Relaxed structures from a DFT study of interstitial P in ZnS (F-43m)

They can include metastable forms and reference structures, such as a clean host or a free molecule. Learned potentials proposed many of the starting structures, and made any amorphous part.

A periodic cell (PS27Zn27, charge +1), relaxed in DD-RSH-CAM with forces of up to 0.15 eV/Å left:
55
Lattice="-8.0852 0 8.0852 0 8.0852 8.0852 -8.0852 8.0852 0" pbc="T T T"
Zn -2.776 2.778 0.027
P -7.131 7.393 0.534
Zn -5.413 2.775 2.699
Zn -2.916 0.087 2.857
S -4.009 4.078 4.035
S -6.748 6.769 4.007
S -9.419 9.425 4.009
Zn -5.281 0.21 5.339
Zn -2.574 2.802 5.35
Zn -5.417 5.412 5.34
Zn -2.79 8.087 5.305
Zn -8.087 2.744 5.355
Zn -10.767 5.405 5.362
Zn -8.076 8.095 5.383
Zn -5.414 10.781 5.377
S -6.746 4.06 6.701
S -9.418 6.734 6.708
S -4.081 6.746 6.716
S -6.749 9.447 6.726
S -11.971 9.505 6.697
S -9.385 12.226 6.777
Zn -5.344 2.709 7.922
Zn -2.897 5.263 8.059
Zn -8.073 5.414 8.064
Zn -1.156 7.988 8.101
Zn -10.7 8.107 8.073
Zn -5.416 8.107 8.08
Zn -8.067 10.801 8.081
Zn -13.282 5.324 8.168
S -14.655 9.357 9.325
S -9.388 4.02 9.404
S -6.747 6.752 9.427
S -9.407 9.468 9.435
S -4.096 9.478 9.437
S -6.732 12.169 9.401
S -11.962 6.724 9.456
S -12.251 12.03 9.452
S -9.948 14.624 9.703
Zn -8.086 2.653 10.732
Zn -8.096 13.553 10.708
Zn -10.655 5.38 10.826
Zn -5.434 5.394 10.767
Zn -13.352 8.015 10.801
Zn -8.068 8.119 10.771
Zn -10.765 10.809 10.768
S -12.149 9.474 12.089
S -6.741 9.485 12.119
S -14.86 12.107 12.112
S -9.421 12.158 12.095
S -9.372 6.783 12.18
S -12.247 14.794 12.206
Zn -16.104 13.535 13.506
S -9.633 9.569 14.7
S -12.121 12.121 14.764
S -14.491 14.858 14.794

A periodic cell (PS27Zn27, charge -1), relaxed in DD-RSH-CAM:
55
Lattice="-8.0852 0 8.0852 0 8.0852 8.0852 -8.0852 8.0852 0" pbc="T T T"
Zn -0.375 0.339 0.331
Zn -5.354 2.671 2.696
Zn -0.005 2.656 2.656
Zn -2.922 0.077 2.938
S -6.705 6.718 3.95
S -4.003 4.036 4.018
S -9.427 9.44 4.056
Zn -8.067 2.765 5.306
Zn -5.352 5.414 5.33
Zn -8.052 8.048 5.323
Zn -10.743 10.81 5.397
Zn -5.443 0.145 5.491
S -6.703 4.062 6.686
S -9.408 6.706 6.676
S -3.976 6.718 6.696
S -6.683 9.377 6.669
S -9.369 12.096 6.674
S -12.069 9.481 6.754
S -7.749 14.521 7.914
Zn -8.057 5.392 8.047
Zn -10.748 8.056 8.042
Zn -5.342 8.054 8.046
Zn -8.013 10.766 8.017
Zn -10.609 13.546 8.05
Zn -5.344 2.764 8.063
Zn -2.641 10.715 8.077
S -9.401 4.02 9.389
S -12.076 6.664 9.356
S -6.687 6.707 9.405
S -9.364 9.393 9.368
S -4.036 9.415 9.419
S -14.767 9.493 9.401
S -6.607 12.016 9.378
S -12.031 12.149 9.368
S -9.754 14.893 9.739
Zn -7.989 13.559 10.503
Zn -10.747 5.384 10.746
Zn -13.453 8.032 10.654
Zn -10.712 10.769 10.712
Zn -13.403 13.443 10.742
Zn -8.04 8.06 10.754
S -12.043 9.339 12.007
S -14.718 11.962 11.976
S -9.341 12.163 11.98
S -9.364 6.671 12.082
S -6.73 9.447 12.097
S -12.244 14.784 12.249
Zn -16.046 13.338 13.304
Zn -10.708 8.034 13.417
Zn -13.392 10.675 13.375
Zn -10.719 13.431 13.369
P -14.416 14.448 14.478
S -9.41 9.47 14.718
S -11.937 11.928 14.68
Zn -13.242 13.263 16.055

A periodic cell (PS27Zn27, charge -2, net moment 1 μB), relaxed in DD-RSH-CAM:
55
Lattice="-8.0852 0 8.0852 0 8.0852 8.0852 -8.0852 8.0852 0" pbc="T T T"
Zn -2.479 2.514 0.042
Zn -0.65 0.484 0.634
Zn -5.364 2.702 2.674
Zn -2.989 0.103 2.984
S -6.683 6.746 3.925
S -3.988 4.049 3.993
S -9.432 9.434 4.05
Zn -8.036 2.767 5.276
Zn -5.322 5.444 5.308
Zn -8.047 8.059 5.304
Zn -2.662 2.711 5.37
Zn -5.529 0.107 5.54
S -6.656 4.077 6.649
S -9.392 6.705 6.652
S -3.938 6.743 6.675
S -6.666 9.372 6.663
S -12.064 9.452 6.706
S -9.365 12.062 6.651
Zn -5.296 2.763 8.031
Zn -8.013 5.408 8.012
Zn -10.741 8.051 8.019
Zn -5.314 8.057 8.044
Zn -8.009 10.749 8.008
Zn -10.536 13.583 8.012
S -7.996 14.642 8.024
S -12.066 6.663 9.34
S -14.657 9.448 9.31
S -12.016 12.149 9.332
S -9.36 4.092 9.368
S -6.653 6.702 9.395
S -9.358 9.378 9.362
S -4.06 9.429 9.432
S -6.63 12.041 9.36
S -9.956 14.698 9.94
Zn -7.992 13.606 10.475
Zn -8.108 2.547 10.594
Zn -13.401 8.074 10.645
Zn -10.719 5.4 10.72
Zn -8.017 8.05 10.744
Zn -10.695 10.798 10.699
Zn -13.385 13.407 10.744
S -14.747 11.914 11.939
S -12.015 9.37 12.012
S -9.323 12.163 11.994
S -9.337 6.658 12.069
S -6.699 9.444 12.072
S -12.312 14.764 12.323
Zn -16.021 13.297 13.294
Zn -10.653 8.066 13.392
Zn -13.369 10.708 13.382
Zn -10.732 13.397 13.383
S -9.301 9.435 14.63
P -14.612 14.512 14.641
S -11.908 11.895 14.757
Zn -13.266 13.272 16.025

A periodic cell (PS27Zn27, net moment 1 μB), relaxed in DD-RSH-CAM with forces of up to 0.12 eV/Å left:
55
Lattice="-8.0852 0 8.0852 0 8.0852 8.0852 -8.0852 8.0852 0" pbc="T T T"
Zn -5.305 5.25 0.057
Zn -0.243 0.312 0.306
Zn -5.357 2.665 2.712
Zn -2.795 0.053 2.77
S -4.011 4.038 4.02
S -6.716 6.719 3.996
S -9.424 9.43 4.026
Zn -5.232 0.209 5.348
Zn -8.065 8.068 5.345
Zn -8.064 2.711 5.37
Zn -2.638 2.732 5.369
Zn -5.359 5.399 5.353
S -6.708 4.046 6.701
S -9.415 6.714 6.688
S -3.997 6.712 6.716
S -6.706 9.394 6.696
S -9.361 12.108 6.682
S -12.028 9.507 6.761
S -7.488 14.506 7.737
Zn -8.065 5.388 8.046
Zn -8.046 10.753 8.048
Zn -10.68 13.491 8.047
Zn -5.337 2.761 8.058
Zn -10.734 8.064 8.05
Zn -5.362 8.06 8.052
S -9.427 4.029 9.377
S -12.098 6.713 9.376
S -6.706 6.708 9.401
S -9.378 9.386 9.404
S -4.045 9.434 9.399
S -14.724 9.486 9.425
S -12.033 12.125 9.394
S -6.712 12.026 9.474
S -9.583 14.842 9.596
Zn -8.114 2.645 10.698
Zn -10.766 5.384 10.737
Zn -13.447 8.049 10.735
Zn -10.736 10.739 10.743
Zn -13.426 13.442 10.716
Zn -8.079 13.463 10.741
Zn -8.037 8.051 10.763
S -14.727 11.934 11.932
S -9.382 6.673 12.084
S -12.051 9.352 12.085
S -6.73 9.438 12.114
S -9.42 12.103 12.103
S -12.145 14.801 12.105
Zn -16.114 13.241 13.219
Zn -13.432 10.695 13.403
Zn -10.773 13.468 13.424
Zn -10.715 8.016 13.451
P -14.377 14.499 14.181
S -9.44 9.45 14.786
S -12.108 12.066 14.754
Zn -10.791 10.779 16.132

A periodic cell (PS27Zn27, charge -3), relaxed in DD-RSH-CAM:
55
Lattice="-8.0852 0 8.0852 0 8.0852 8.0852 -8.0852 8.0852 0" pbc="T T T"
S -4.114 4.054 0.937
S -4.102 4.072 4.021
S -6.771 6.771 3.983
S -9.467 9.479 3.961
Zn -2.765 2.761 5.289
Zn -5.4 5.394 5.315
Zn -8.117 8.151 5.307
Zn -10.571 5.569 5.391
Zn -5.546 10.585 5.388
S -6.7 4.059 6.688
S -4.066 6.698 6.681
S -12.156 9.532 6.69
S -9.534 12.15 6.685
S -9.305 6.837 6.801
S -6.813 9.33 6.811
Zn -10.765 8.228 8.013
Zn -8.214 10.782 8.027
Zn -5.38 2.77 8.123
Zn -2.762 5.39 8.114
Zn -7.877 5.488 8.133
Zn -5.47 7.895 8.142
S -9.237 4.033 9.172
S -12.213 7.031 9.245
S -4.024 9.216 9.219
S -14.879 9.444 9.335
S -7.045 12.204 9.303
S -9.447 14.872 9.342
S -9.416 9.416 9.458
S -6.575 6.584 9.628
S -12.128 12.136 9.568
Zn -10.895 5.341 10.421
Zn -5.371 10.849 10.454
Zn -8.154 2.724 10.625
Zn -2.707 8.148 10.65
Zn -8.019 7.995 10.712
Zn -13.533 8.13 10.685
Zn -8.148 13.533 10.711
Zn -10.739 10.748 10.831
Zn -12.908 12.93 11.732
S -9.535 6.672 11.941
S -6.713 9.492 11.973
S -12.181 9.363 12.076
S -15.013 11.993 12.138
S -9.369 12.171 12.1
S -11.994 15.029 12.161
Zn -8.202 5.401 13.364
Zn -10.805 8.004 13.362
Zn -5.417 8.191 13.391
Zn -8.014 10.793 13.385
P -12.266 12.282 14.081
S -9.452 9.429 14.633
S -14.935 14.907 14.646
Zn -10.89 10.957 15.709
Zn -13.456 13.498 15.816
Zn -8.146 8.136 16.047

A periodic cell (PS27Zn27, net moment 1 μB), relaxed in HSE06 with forces of up to 0.18 eV/Å left:
55
Lattice="-8.0852 0 8.0852 0 8.0852 8.0852 -8.0852 8.0852 0" pbc="T T T"
Zn -5.35 5.244 0.324
Zn -2.609 0.084 2.686
Zn -5.311 2.675 2.809
Zn -8.082 5.403 2.765
S -3.99 4.07 4.111
S -6.709 6.764 4.069
S -9.393 9.476 4.083
Zn -5.143 0.282 5.142
Zn -8.092 2.796 5.422
Zn -10.83 5.44 5.439
Zn -5.361 5.438 5.424
Zn -8.062 8.11 5.415
Zn -10.706 10.839 5.454
S -6.718 4.089 6.769
S -9.422 6.756 6.755
S -4.011 6.768 6.781
S -6.715 9.446 6.77
S -12.075 9.483 6.766
S -9.349 12.17 6.775
Zn -5.368 2.749 8.095
Zn -10.818 2.776 8.104
Zn -8.072 5.438 8.116
Zn -10.766 8.085 8.105
Zn -5.367 8.12 8.127
Zn -8.048 10.783 8.138
Zn -10.716 13.537 8.117
Zn -8.251 0.24 8.156
S -9.425 4.073 9.445
S -14.793 9.48 9.434
S -12.074 12.148 9.421
S -12.07 6.754 9.508
S -6.718 6.767 9.469
S -9.436 9.435 9.454
S -4.012 9.468 9.465
S -9.417 14.855 9.517
S -6.756 11.984 9.646
Zn -8.093 2.683 10.741
Zn -10.738 5.414 10.829
Zn -13.47 8.118 10.789
Zn -8.064 8.121 10.808
Zn -10.768 10.804 10.801
Zn -13.43 13.489 10.77
S -14.788 12.034 12.024
S -11.986 14.854 12.006
S -12.129 9.461 12.144
S -9.438 6.793 12.158
S -6.778 9.516 12.158
S -9.474 12.169 12.174
Zn -8.117 5.304 13.29
Zn -10.797 8.132 13.501
Zn -13.471 10.816 13.505
S -14.199 14.502 13.808
S -9.492 9.547 14.812
S -12.172 12.173 14.892
P -15.141 14.614 15.615

A periodic cell (PS27Zn27, charge +1), relaxed in DD-RSH-CAM:
55
Lattice="-8.0852 0 8.0852 0 8.0852 8.0852 -8.0852 8.0852 0" pbc="T T T"
Zn -2.609 2.571 0.054
Zn -5.321 2.913 2.538
Zn -8.08 5.441 2.698
Zn -8.096 10.65 2.666
Zn -10.817 8.075 2.756
S -3.996 4.094 4.033
S -6.717 6.738 4.051
S -9.455 9.381 4.085
Zn -5.505 1.175 5.326
Zn -8.143 13.297 5.312
Zn -2.621 2.782 5.372
Zn -8.234 2.916 5.442
Zn -5.37 5.413 5.399
Zn -8.066 8.067 5.414
Zn -2.678 8.067 5.392
Zn -5.377 10.699 5.401
Zn -10.752 5.33 5.568
S -4.025 6.747 6.749
S -6.732 4.087 6.772
S -9.417 6.745 6.789
S -6.741 9.408 6.773
S -12.02 9.628 6.844
S -9.429 12.123 6.796
Zn -13.271 5.307 8.117
Zn -8.07 5.419 8.149
Zn -2.69 5.422 8.098
Zn -10.744 8.108 8.113
Zn -5.385 8.072 8.095
Zn -8.07 10.771 8.113
Zn -5.398 2.789 8.168
S -6.755 12.254 9.34
S -9.39 3.989 9.444
S -12.064 6.738 9.437
S -14.772 9.37 9.399
S -9.438 14.869 9.444
S -6.698 6.738 9.477
S -9.398 9.424 9.466
S -4.055 9.4 9.488
S -12.074 12.134 9.455
Zn -13.54 13.332 10.745
Zn -10.698 5.406 10.77
Zn -13.439 8.064 10.791
Zn -10.755 10.768 10.793
Zn -8.014 8.096 10.855
S -6.99 9.975 11.863
S -12.087 9.404 12.125
S -14.832 11.966 12.11
S -9.524 12.255 12.104
S -9.392 6.723 12.159
S -12.16 14.593 12.211
P -6.024 7.125 12.901
S -9.349 9.387 14.797
S -14.778 14.544 14.824
S -12.062 11.97 14.867
Zn -16.112 16.128 16.146

A periodic cell (PS27Zn27, charge +2, atomic moments summing to 0.6 μB), relaxed in r2SCAN:
55
Lattice="-8.0852 0 8.0852 0 8.0852 8.0852 -8.0852 8.0852 0" pbc="T T T"
Zn -2.618 2.623 0.014
P -5.97 6.448 0.634
Zn -2.672 5.345 2.708
Zn -8.098 5.388 2.71
Zn -10.725 8.076 2.675
S -4.076 4.049 3.989
S -6.711 6.727 4.001
S -9.416 9.457 4.009
Zn -2.642 2.787 5.316
Zn -0.044 5.317 5.346
Zn -10.735 5.445 5.337
Zn -8.073 8.086 5.318
Zn -13.284 8.184 5.314
Zn -8.07 2.714 5.386
Zn -5.394 5.407 5.384
Zn -2.708 8.059 5.406
S -6.736 4.054 6.71
S -9.399 6.741 6.687
S -4.037 6.714 6.727
S -6.724 9.39 6.7
S -12.08 9.554 6.682
S -9.4 12.126 6.763
Zn -10.692 8.203 7.877
Zn -8.218 10.582 8.009
Zn -5.372 2.777 8.065
Zn -8.064 5.413 8.051
Zn -2.695 5.408 8.086
Zn -5.375 8.064 8.069
Zn -8.164 0.158 8.162
Zn -5.465 12.294 8.164
S -12.094 6.938 9.322
S -9.444 4.076 9.391
S -6.727 6.728 9.408
S -4.014 9.393 9.419
S -14.828 9.554 9.436
S -12.103 12.139 9.429
S -9.39 14.805 9.405
S -9.496 9.34 9.454
S -6.966 11.688 9.637
Zn -5.374 5.414 10.741
Zn -8.105 2.789 10.794
Zn -8.06 8.056 10.755
Zn -10.775 10.801 10.76
Zn -13.557 8.264 10.87
Zn -5.339 10.59 10.902
S -9.433 6.728 12.126
S -12.077 9.43 12.129
S -9.434 12.112 12.13
S -14.782 12.16 12.135
S -12.093 14.818 12.089
S -6.76 9.335 12.195
Zn -13.486 10.726 13.407
S -12.029 11.993 14.735
S -9.423 9.42 14.776
S -14.69 14.991 14.838

A periodic cell (PS27Zn27, atomic moments summing to 0.6 μB), relaxed in r2SCAN with forces of up to 0.13 eV/Å left:
55
Lattice="-8.0852 0 8.0852 0 8.0852 8.0852 -8.0852 8.0852 0" pbc="T T T"
Zn -0.299 0.322 0.228
Zn -2.757 0.039 2.78
S -4.012 4.021 4.003
S -6.716 6.711 4.009
S -9.407 9.428 4.035
Zn -5.348 0.174 5.259
Zn -8.046 2.75 5.337
Zn -5.342 5.391 5.346
Zn -8.123 13.347 5.303
Zn -2.692 2.674 5.358
Zn -8.059 8.069 5.361
S -6.7 4.05 6.702
S -9.396 6.704 6.703
S -4.003 6.721 6.711
S -12.1 9.439 6.719
S -6.69 9.388 6.706
S -9.465 12.04 6.719
S -7.768 14.536 7.46
Zn -5.374 2.704 8.047
Zn -10.753 8.061 8.039
Zn -8.046 10.756 8.041
Zn -10.703 2.655 8.113
Zn -8.049 5.385 8.066
Zn -5.345 8.071 8.069
Zn -10.761 13.464 8.079
S -6.681 12.115 9.349
S -9.38 4.025 9.432
S -12.079 6.685 9.387
S -6.69 6.71 9.415
S -14.788 9.447 9.436
S -9.402 9.396 9.387
S -4.017 9.428 9.426
S -12.108 12.089 9.412
S -9.585 14.829 9.577
Zn -13.456 8.021 10.723
Zn -8.046 8.074 10.735
Zn -10.747 10.747 10.74
Zn -5.373 10.819 10.706
Zn -8.044 13.489 10.692
Zn -10.74 5.385 10.766
Zn -16.137 10.778 10.787
Zn -13.423 13.466 10.765
S -6.734 9.492 12.036
S -9.383 12.113 12.041
S -9.376 6.714 12.097
S -12.089 9.357 12.055
S -14.753 12.06 12.097
S -12.091 14.794 12.128
Zn -10.742 8.057 13.444
Zn -13.406 10.703 13.437
Zn -10.713 13.438 13.42
P -14.183 14.49 14.38
S -9.434 9.494 14.727
S -11.937 11.942 14.731
Zn -13.217 13.271 16.098
